r2SCAN+rVV10 predicts that RbKBr2 (P4/mmm) has a calculated smallest direct gap of 4.91 eV.

HSE06 hybrid DFT predicts that PtRb2F6 (P-3m1) has a calculated smallest direct gap of 4.93 eV, a bandgap calculated with spin–orbit coupling (SOC) of 4.72 eV and a calculated direct gap Eg,dir with spin-orbit coupling included of 4.72 eV.

HSE06 hybrid DFT gives C10H22PPt (P-1) a calculated smallest direct gap of 4.07 eV, a bandgap calculated with spin–orbit coupling (SOC) of 4.04 eV and a calculated direct gap Eg,dir with spin-orbit coupling included of 4.07 eV.

HSE06 hybrid DFT gives Bi2LuO4Cl (P4/mmm) a calculated smallest direct gap of 2.77 eV, a bandgap calculated with spin–orbit coupling (SOC) of 2.28 eV and a calculated direct gap Eg,dir with spin-orbit coupling included of 2.57 eV.

HSE06 hybrid DFT gives NbCr3Cu2S8 (C2) a calculated smallest direct gap of 0.29 eV.

r2SCAN meta-GGA predicts that NbTaZnO6 (P-31c) has a calculated smallest direct gap of 3.55 eV and a bandgap calculated with spin–orbit coupling (SOC) of 3.43 eV.

HSE06 hybrid DFT predicts that Ba3Ti2S7 (Cmmm) has a calculated smallest direct gap of 0.62 eV, a bandgap calculated with spin–orbit coupling (SOC) of 0.58 eV and a calculated direct gap Eg,dir with spin-orbit coupling included of 0.58 eV.

r2SCAN+rVV10 gives RbGe3As3 (Pnma) a calculated smallest direct gap of 1.07 eV.

r2SCAN+U gives MnAgCl3 (R-3) a calculated smallest direct gap of 3.19 eV.

HSE06 hybrid DFT predicts that Al2MgTeSe3 (P1) has a calculated smallest direct gap of 3.25 eV, a bandgap calculated with spin–orbit coupling (SOC) of 3.12 eV and a calculated direct gap Eg,dir with spin-orbit coupling included of 3.12 eV.

HSE06 hybrid DFT gives C16H8BrClF3NO (P-1) a calculated smallest direct gap of 3.14 eV and a bandgap calculated with spin–orbit coupling (SOC) of 3.07 eV.

HSE06 hybrid DFT gives GaI3 (P2_1/c) a calculated smallest direct gap of 3.10 eV, a bandgap calculated with spin–orbit coupling (SOC) of 2.80 eV and a calculated direct gap Eg,dir with spin-orbit coupling included of 2.80 eV.

HSE06 hybrid DFT predicts that BiAgOTe (P4/nmm) has a calculated smallest direct gap of 0.96 eV, a bandgap calculated with spin–orbit coupling (SOC) of 0.37 eV and a calculated direct gap Eg,dir with spin-orbit coupling included of 0.51 eV.

HSE06 hybrid DFT gives ThLiCsS3 (Cmcm) a calculated smallest direct gap of 3.74 eV, a bandgap calculated with spin–orbit coupling (SOC) of 3.70 eV and a calculated direct gap Eg,dir with spin-orbit coupling included of 3.74 eV.

HSE06 hybrid DFT gives Al4SrS7 (Pmn2_1) a calculated smallest direct gap of 4.44 eV and a bandgap calculated with spin–orbit coupling (SOC) of 4.41 eV.

HSE06 hybrid DFT predicts that C11H11NO6 (P-1) has a calculated smallest direct gap of 3.89 eV and a bandgap calculated with spin–orbit coupling (SOC) of 3.89 eV.

HSE06 hybrid DFT gives C18H13N3 (P-1) a calculated smallest direct gap of 2.82 eV and a bandgap calculated with spin–orbit coupling (SOC) of 2.80 eV.

r2SCAN meta-GGA predicts that Rb2ZnGe2O6 (C2221) has a calculated smallest direct gap of 3.62 eV.

r2SCAN+U gives AgCoPuCl6 (P-31c) a calculated smallest direct gap of 1.89 eV and a bandgap calculated with spin–orbit coupling (SOC) of 1.66 eV.

r2SCAN+U+rVV10 gives CeMnBr6 (P-31m) a calculated smallest direct gap of 0.95 eV.

HSE06 hybrid DFT predicts that PbMoO6Se (P-1) has a calculated smallest direct gap of 3.31 eV, a bandgap calculated with spin–orbit coupling (SOC) of 3.09 eV and a calculated direct gap Eg,dir with spin-orbit coupling included of 3.27 eV.

HSE06 hybrid DFT predicts that C17H14N4OS (P-1) has a calculated smallest direct gap of 3.54 eV and a bandgap calculated with spin–orbit coupling (SOC) of 3.46 eV.

HSE06 hybrid DFT predicts that C17H17O5P (P2_1) has a calculated smallest direct gap of 2.88 eV and a bandgap calculated with spin–orbit coupling (SOC) of 2.85 eV.

r2SCAN meta-GGA gives ZrAg2F7 (C2/c) a calculated smallest direct gap of 0.47 eV.

HSE06 hybrid DFT gives FeCd2GeO4 (P1) a calculated smallest direct gap of 2.01 eV.

HSE06 hybrid DFT gives MgCdGe2As4 (I-4) a calculated smallest direct gap of 1.12 eV and a bandgap calculated with spin–orbit coupling (SOC) of 1.07 eV.

HSE06 hybrid DFT gives KSrFeCmO6 (F-43m) a calculated smallest direct gap of 0.69 eV.

r2SCAN+rVV10 predicts that CaBr4 (P-1) has a calculated smallest direct gap of 2.12 eV.

HSE06 hybrid DFT gives MgTlNaCl6 (P-31c) a calculated smallest direct gap of 3.74 eV, a bandgap calculated with spin–orbit coupling (SOC) of 3.74 eV and a calculated direct gap Eg,dir with spin-orbit coupling included of 3.74 eV.

HSE06 hybrid DFT predicts that NpAu2K2Se4 (C2/m) has a calculated smallest direct gap of 1.19 eV.

HSE06 hybrid DFT predicts that LaOS (I4/mmm) has a calculated smallest direct gap of 3.05 eV and a bandgap calculated with spin–orbit coupling (SOC) of 2.99 eV. In experiments on LaOS (Cmce), the band gap is 2.56 eV (powder, diffuse reflectance).

r2SCAN+U predicts that WCrCa2O6 (P-1) has a calculated smallest direct gap of 0.87 eV and a bandgap calculated with spin–orbit coupling (SOC) of 0.78 eV.